First-principles data

compound & symmetry & method & cell volume per atom [Å^3/atom] & measured \\
\hline
LiZnN & F-43m & GGA-PBEsol & 10 & volume 9.67 Å³/atom (diffraction) \\
TlInBr2Cl & P1 & PET-OMAD-S (machine-learned potential) & 34 & - \\